Calculated properties

[rev-vdW-DF2] hexagonal MoS2 (molybdenum disulphide) in P-6m2: formation energy = -1.0 eV atom⁻¹; vs measured: MoS2 (P63/mmc): formation enthalpy -275.4 kJ/mol (298 K)
[r²SCAN] Ag8Mg3Ga4NbF28 in P1: B_0 = 53 GPa
[r²SCAN] cubic titanium iron cobalt germanide TiFeCoGe in F-43m: B_0 = 183 GPa
[r²SCAN] Zr35Ti36MnAl36 in R-3m (remark: the magnetic order is undecided): magnetic moment per atom = 0.0 μB per atom
[r2SCAN+rVV10] trigonal zirconium nitride Zr6N(11-21) surface in P-31m: γ_surf = 2.0 J m⁻²
[PBEsol ΔSCF, scaled to measurement] Sr2Ga2O5 in Pbca: estimated energy of the first Ce³⁺ 4f–5d absorption band = 3.23 eV
[the study of a defect (r2SCAN, against HSE06's band edges)] orthorhombic BaGe2O5 (barium digermanate) in Cmce, interstitial Ag: E_f(defect) at E_F = (E_V + E_C)/2 for the most favorable chemical potentials = 4.27 eV, E_f(Ag_i) at E_F = E_VBM + E_g/2 with μ_Ag at its elemental value = 4.27 eV
[r²SCAN] YPdSn2 in Cmcm: cell volume per atom = 23 Å^3/atom
[HSE06 with spin-orbit coupling] cubic sodium protactinium oxide NaPaO3 in Pm-3m: HSE06+SOC band gap = 4.09 eV, HSE06 valence-band split-off energy = 1.947 eV, HSE06 spin splitting at the valence band maximum = 0.000 meV, VBM k-linear spin-splitting strength (HSE06+SOC) = 0.00 eV Å, proportion of Rashba-type spin texture at the VB edge calculated with HSE06 = 0.00 %, conduction-band-edge spin splitting calculated with HSE06 = 0.000 meV
[r²SCAN] triclinic Zr4GeSi7 in P-1: density = 5.18 g/cc, decomposition energy (negative if stable) = 11 meV atom⁻¹, cohesive energy = 5.59 eV atom⁻¹, density of states at the Fermi level = 0.21 per eV per atom
[r²SCAN] tetragonal LaIr2Zn2 intermetallic in P4/mmm: B_0 = 130 GPa
[r2SCAN+rVV10] orthorhombic scandium indium sulfide Sc3InS(013) surface in Pnma: γ_surf = 1.5 J m⁻²
[r²SCAN] hexagonal zirconium gallium telluride Zr6GaTe2 in P-62m: density = 7.35 g/cc, decomposition energy (negative if stable) = -20 meV atom⁻¹, cohesive energy = 5.30 eV atom⁻¹, density of states at the Fermi level = 0.79 per eV per atom
[r2SCAN+rVV10] orthorhombic SbSeI (antimony selenoiodide) in Pnma, (301) slab: γ_surf = 0.2 J m⁻²
[r²SCAN] SmZnPO in R-3m, (10-14) surface: γ_surf = 0.7 J m⁻²
[optB86b-vdW] HgGa2Se2 in R-3m: magnetic moment per atom = 0.0 μB per atom